Computed values

At the GGA-PBEsol level, La2Cd2Ge [Cmcm] (+1.5% uniaxial strain along [100], other dimensions held) shows a N(E) within ~0.2 eV of EF of 0.924 states/eV per atom, a strain-induced change in total energy of 1.637 meV atom⁻¹ and a longitudinal stress in uniaxial tension (+) or compression (−) of 1.361 GPa.
At the PET-OMat-S (machine-learned potential) level, Mn2Co2PdPt5Ni6 [Fmm2] shows a compression modulus of 179 GPa.
According to r²SCAN, Y3TiCo8 [R3m] (remark: doubtful) has a DOS spin polarization near EF of -49.02 % and a maximum local spin moment of 1.576 μ_B.
Experimentally, Br (Cmce) at ambient pressure has a volume of 32.25 Å³/atom (80 K, diffraction). According to rVV10, bromine [Cmce] (at 1 GPa) has a mean atomic volume of 29.3 Å^3/atom.
At the HSE level, SrPbCl6 [R-3] (remark: doubtful: it includes the strain energy of another functional's geometry) shows a ΔEf of -1.34 eV per atom.
At the DFT-LDA level, cesium hexachloroniobate(V) [F-43m] shows a mean atomic volume of 27.6 Å^3/atom.
At the MACE-MPA-0 (machine-learned potential) level, Ir2CoAl4 [P4/mmm] (on the lattice of Cu2CoAl4) shows an isotropic shear modulus μ (Hill approximation) of 90.79 GPa, a VRH Young's modulus of 240.9 GPa, a c11 of 386.7 GPa, a c12 of 124.7 GPa, a c13 of 171.2 GPa and a c33 of 382.9 GPa.
According to r²SCAN, Pd6AuCu [P4/mmm] has an isotropic shear modulus μ (Hill approximation) of 49.74 GPa, a VRH Young's modulus of 136.5 GPa, a c11 of 216.4 GPa, a c12 of 160.2 GPa, a c13 of 159.4 GPa and a c33 of 215.3 GPa.
At the r²SCAN level, Hf2SnSiO8 [Imm2] shows an average electron effective mass of 0.44 m_0.
At the GGA-PBEsol level, VPtS4 [P-3m1] (remark: doubtful: it includes the strain energy of another functional's geometry) shows a ΔEf of -0.71 eV per atom.
According to GW (G0W0 from r²SCAN), C10H6Cl2N2S2 [P-1] (at 1 GPa) has a calculated E_gap of 4.17 eV.
When unstrained Ni0.5Pt0.5 (alloy, Fm-3m) is measured, the ordered moment is 0.28 μB (for Ni, magnetic diffuse neutron scattering). At the WC level, L10 NiPt [P4/mmm] (+2.4% biaxial strain in the (100) plane, other dimensions held) shows a N(E) within ~0.2 eV of EF of 1.567 states/eV per atom, a Fermi-surface average of vF of 3.057 10⁵ m/s, a DOS spin polarization near EF of -49.54 % and a maximum local spin moment of 0.719 μ_B.
According to HISS, LaAgGa [P63/mmc] has a N(E) within ~0.2 eV of EF of 0.732 states/eV per atom.
According to r²SCAN, InAl3P3Sb [Pmm2] (+1% uniaxial strain along [001]) has an average electron effective mass of 0.30 m_0.
According to AM05, SrB2S4 [R-3] (+1% biaxial strain in the (0001) plane) has a calculated E_gap of 2.94 eV.
According to MACE-MPA-0 (machine-learned potential), SrMg2As2O8 [P-3] has a ΔEf of -2.27 eV per atom.
According to r²SCAN, Ti2NbN3 [Immm] (-3% biaxial strain in the (010) plane, other dimensions held) has a N(E) within ~0.2 eV of EF of 0.396 states/eV per atom, a strain-induced change in total energy of 49.48 meV atom⁻¹ and a half-trace of the in-plane stress tensor (compression negative) of -28.46 GPa.
At the r²SCAN level, Zn8In [I4/mmm] shows a density ρ of 7.523 g cm⁻³, an average nearest-neighbor distance of 2.684 Å, a lattice constant a of 8.425 Å, a c lattice constant of 3.967 Å and a mean distance d_avg of the 12 nearest atoms from the Zn site of 2.799 Å.
At the PBEsol+DMFT level, Ru2Co3Rh [Pmm2] shows a maximum long-time d-shell magnetic moment in the paramagnetic phase of 0.791 μ_B, a largest instantaneous d-electron local moment of 1.678 μ_B and a ratio of the quasiparticle effective mass to the band mass of 1.986.
At the rev-vdW-DF2 level, Bi4P2Se3 [P-3m1] shows a mean atomic volume of 27.1 Å^3/atom.
At the r²SCAN level, Pd2B [I4/mcm] shows a ΔEf of -0.09 eV per atom.
According to r²SCAN, ZrWCr4 [Pmma] (on the lattice of MoWCr4) has a calculated E_gap of 0.00 eV.
At the r²SCAN level, Sr2BiSbO4BrCl [Pm] (at 4 GPa) shows an average electron effective mass of 0.77 m_0.
According to HSE, Pd2HfGe2 [I4/mmm] (remark: doubtful: it includes the strain energy of another functional's geometry) has a ΔEf of -0.59 eV per atom.